First-principles data

## monoclinic InAl₃AsSb₃ [Cm, No. 8]
DFT (PBEsol) results
isotropic aggregate VP: 4.457 km/s
shear sound speed (polycrystalline): 2.476 km/s
Debye temperature from elastic constants: 268.3 K

## cubic WMn₄Ru [F-43m, No. 216], Hf substituting for W, 1/4 substitution
DFT (PBEsol) results
remark: doubtful: the average over energy may be far from the value at the Fermi level itself, and can even change the other way
N(E) within ~0.4 eV of EF: 1.170 states/eV per atom

## (110) cubic K₃CrH₆ surface [Fm-3m, No. 225], t_film = 11.9 Å
r2SCAN meta-GGA results
specific surface energy: 0.39 J m⁻²

## PdAuSnBi [P3m1]
PET-MAD-S 1.6 (machine-learned potential) results
average volume per atom: 23.0 Å3/atom

## tetragonal KPrTe₄ [P4/nbm, No. 125]
DFT (PBEsol) results
unit-cell parameter a: 6.792 Å
c lattice constant: 8.830 Å
D_calc: 5.629 g/cm³
mean nearest-neighbour distance: 3.016 Å
smallest interatomic separation: 2.815 Å
measured: a = 6.919 Å

## CrAu6In [P4/mmm], neutral Au-on-In antisite, 32-atom cell
OFR2 results
remark: not the ground state
N(E) within ~0.4 eV of EF: 0.393 states/eV per atom
near-EF spin polarization: 3.91 %
net μ_spin per cell: 16.78 Bohr magnetons
maximum site-projected spin moment: 3.813 Bohr magnetons

## (110) orthorhombic Cd₂ZnSe₃ surface [Cmc2₁, No. 36], t_film = 4.1 Å
DFT (PBEsol) results
specific surface energy: 0.29 J m⁻²

## Sc6GeS5 [C2/m], P substituting for S (site 3 of 3), 1 in 20
r2SCAN+rVV10 results
N(E) within ~0.4 eV of EF: 0.422 states/eV per atom

## (11-20) trigonal TaAlN₂ surface [P3m1, No. 156], t_film = 9.3 Å
HSEsol results
remark: doubtful
CBM depth below vacuum: 2.98 eV

## trigonal HfSn₃SSe₇ [P3m1, No. 156], Sb substituting for Se (site 4 of 7), 1/21 substitution
rMS-RPBEl results
remark: doubtful: the moment doesn't fit the electron count, so bands are partly filled on this k-mesh
calculated energy gap between occupied and unoccupied states: 0.000 eV

## KYbS₂, (11-20)-oriented slab, ~8 Å thick
DFT (PBEsol) results
remark: 4f levels left out
N(E) within ~0.2 eV of EF: 3.161 states/eV per atom

## hexagonal BaIr₂In₉ [P6/mmm, No. 191], Zn substituting for In (10-fold site), 1/18 substitution
r2SCAN+SOC results
N(E) within ~0.4 eV of EF: 0.207 states/eV per atom

## orthorhombic MnCo₅ [Amm2, No. 38]
r2SCAN meta-GGA results
calculated electronic band gap: 0.00 eV

## trigonal W₃Mo₃Cr₂N₈ [P3m1, No. 156], Sn substituting for Mo (site 2 of 3), dopant: Sn, 16.7%
DFT (PBEsol) results
change in average atomic volume: 3.401 %

## monoclinic Zr₂WCrMo₂ [C2/m, No. 12]
r2SCAN meta-GGA results
D_calc: 9.638 g/cm³
mean nearest-neighbour distance: 2.771 Å
unit-cell parameter a: 9.039 Å
b-axis lattice constant: 5.328 Å
c lattice constant: 5.260 Å
conventional unit cell angle β: 123.9 degrees

## Sc8TiC6 [P1], far pair
r2SCAN meta-GGA results
N(E) within ~0.4 eV of EF: 0.633 states/eV per atom

## rhombohedral Ga₆AlSb₇ [R3, No. 146]
r2SCAN meta-GGA results
unit-cell parameter a: 11.49 Å
c lattice constant: 10.63 Å

## (010) monoclinic Ba₂AgCu surface [P2₁/m, No. 11], t_film = 9.3 Å
DFT (PBEsol) results
work function: 2.60 eV

## triclinic barium bismuthate [P-1, No. 2]
DFT (PBEsol) results
average volume per atom: 16.4 Å3/atom
measured: BaBiO3 (C2/m): volume = 16.35 Å³/atom (diffraction)

## (010) orthorhombic WVO₄ surface [Pmn2₁, No. 31], t_film = 9.4 Å
rev-vdW-DF2+U results
N(E) within ~0.2 eV of EF: 0.387 states/eV per atom
near-EF spin polarization: 34.86 %
maximum site-projected spin moment: 1.857 Bohr magnetons

## Zr2Ta3Ge4 [P21/c]
DFT (PBEsol) results
wavenumber of the lowest-lying optical phonon at the Brillouin zone centre (negative if imaginary): 85.98 cm⁻¹

## (10-10) trigonal IrPt₂ surface [P-3m1, No. 164], t_film = 21.5 Å
r2SCAN meta-GGA results
specific surface energy: 2.08 J m⁻²

## ScFe4P2 [P42/mnm], (100) surface, 10.2 Å film
HSE06 hybrid DFT results
remark: doubtful: it includes the strain energy of another functional's geometry
specific surface energy: 1.81 J m⁻²

## (100) tetragonal HfAuAg surface [P4/nmm, No. 129], t_film = 6.9 Å
HISS+SOC results
remark: doubtful: it includes the strain energy of another functional's geometry
specific surface energy: 1.70 J m⁻²

## LiCa5Zn5Sn [Imm2]
SG4 results
formation enthalpy: -0.23 eV/atom

## scheelite-type CaMoO4 [I41/a], Fe substituting for Ca, 1 in 4
r2SCAN+rVV10 results
net μ_spin per cell: 4 Bohr magnetons
maximum site-projected spin moment: 3.666 Bohr magnetons

## tetragonal InAl₈ [I4/mmm, No. 139], neutral In on the Al site (next to 10 Al and 2 In), 27-atom supercell
r2SCAN meta-GGA results
mean outward NN displacement Δr around the defect: 0.048 Å
maximum host-atom displacement Δr_max: 0.062 Å

## triclinic Cd₂SnGeP₃As [P1, No. 1]
r2SCAN+rVV10 results
remark: doubtful: it includes the strain energy of another functional's geometry
formation enthalpy: -0.14 eV/atom

## monoclinic Sc₈Se₆Te₃S₃ [P2/m, No. 10]
HSE06+D3 results
average volume per atom: 25.5 Å3/atom

## Ti2MoSb [P4/mmm], (110) surface, 4.8 Å film
r2SCAN+SOC results
specific surface energy: 1.24 J m⁻²

## rhombohedral Co₃CuAl₃ [R3m, No. 160], Hg substituting for Al (next to 6 Al and 6 Co), dopant: Hg, 16.7%
r2SCAN meta-GGA results
remark: doubtful
near-EF spin polarization: -38.60 %

## Ca2AlSi, (010) film, about 11 Å thick (on the ordered crystal's own axes), with Li for the outermost Ca
r2SCAN meta-GGA results
N(E) within ~0.2 eV of EF: 0.526 states/eV per atom